crystal  symmetry  system  functional  remark  result  measured
orthorhombic Ge2 Hf1 Pt1(100) surface  Pmn21, No. 31  film thickness 7.6 Å  BLYP  -  work function 4.06 eV  -
trigonal C3 Ta2 Zr1  P-3m1, No. 164  H_i^0 defect, 36-atom supercell, elemental reference states  GGA-PBEsol  -  defect formation enthalpy ΔHf 0.87 eV  -
InGaMgO4  R3m  neutral Ga vacancy, 28-atom cell, from the pure elements  LDA  -  defect formation enthalpy ΔHf 9.72 eV  -
trigonal C3 Hf1 Nb1 Ta1(11-20) surface  P3m1, No. 156  film thickness 8.0 Å  GGA-PBEsol  -  work function 3.80 eV  -
CsCl-type CoAl(110) surface  -  film thickness 4.0 Å  GGA-PBEsol  -  work function 4.62 eV  -
monoclinic Al5 Ni2  C2/m, No. 12  -  PET-OMat-S (machine-learned potential)  -  ΔHf -0.33 eV/atom  -
rhombohedral Ga2 Li3  R-3m, No. 166  -  r²SCAN  doubtful  atomic volume 14.8 Å^3/atom  volume 15.30 Å³/atom (diffraction)
CaC2-II  -  P_C defect, sublattice concentration 1/16  GGA-PBEsol  -  substitution energy E_sub 0.68 eV  -
monoclinic NiP2(001) surface  -  film thickness 7.3 Å  r²SCAN  doubtful  computed band gap Eg 0.00 eV  bulk NiP2 (C2/c): optical gap 0.73 eV (298 K)
cubic Cu1 Fe3  Pm-3m, No. 221  -  GGA-PBE  -  mean density of states in a window of roughly ±0.4 eV centred on EF 0.979 states/eV per atom; electron spin polarization in an energy window around EF 6.75 %; largest local magnetic moment (spin contribution) 2.000 μB  -
tetragonal Cd1 O2 Pb1  P4mm, No. 99  -  LDA  -  computed band gap Eg 1.38 eV  -
monoclinic Al2 Ge1 O7 Si1  Cm, No. 8  F_O defect (site 5 of 5), F doping level: 14.3%  mBJ  doubtful: differences from other cells or methods may come from unequal k-meshes, smearings or other settings  largest local magnetic moment (spin contribution) 0.496 μB  -
ZrPtSi  F-43m  neutral Cu interstitial, 24-atom cell  GGA-PBEsol  -  largest host-atom relaxation distance 0.052 Å  -
β-Ge3N4(0001) surface  -  film thickness 7.7 Å  GGA-PBEsol  -  conduction band minimum below the vacuum level 5.24 eV  -
full-Heusler FeCo2Si  -  -  GGA-PBEsol  -  atomic volume 10.8 Å^3/atom  -
rhombohedral Al1 As1 In1 P1(11-20) surface  R3m, No. 160  film thickness 8.1 Å  PBE+rVV10L  -  E_vac − E_VBM 5.32 eV  -